Simulation summary

Formula, Space group, System, Method, Average volume per atom [Å³ per atom], experiment
HfWCN, P3m1, -, PBE, 11, -
face-centered cubic Pb, -, at 1 GPa, PET-OMAD-S (machine-learned potential), 29, Pb (Fm-3m) at ambient pressure: volume 30.32 Å³/atom (diffraction)
WGeV, I4mm, -, PBEsol, 14, -
A15 W₃Si, -, -, PET-OMAD-S (machine-learned potential), 15, -
BeZnSe₂, R3m, +0.5% biaxial strain in the (0001) plane, WC, 20, -
ordered Cd₀.₅Zn₀.₅Te, P4̄m2, -, PET-OMAD-S (machine-learned potential), 31, -
HgH2, P42/mnm, -, LDA, 13, -
SrMg2Sb2, P-3m1, -, rev-vdW-DF2, 31, volume 29.96 Å³/atom (diffraction)
B1 PbS, -, -, rev-vdW-DF2, 28, "volume 26.06 Å³/atom (250 K, diffraction)"
γ-ZrH, P42/mmc, -, PBEsol, 13, volume 13.01 Å³/atom (diffraction)
Hf3TiN4, P-6m2, -, PET-OMAD-S (machine-learned potential), 11, -
ordered Mg₀.₅Cd₀.₅Se, P3m1, -, PBEsol, 27, -
CuI, Cmcm, -, r²SCAN, 25, CuI (F-43m): volume 27.74 Å³/atom (diffraction)
ordered Ga₀.₅Al₀.₅N, R3m, -, CHGNet 0.3.0 (machine-learned potential), 11, -
rock-salt TaC, Fm-3m, at 4 GPa, revTPSS, 11, TaC (Fm-3m) at ambient pressure: volume 11.04 Å³/atom (diffraction)
γ-TiAl, -, at 10 GPa, EAM (force field), 16, -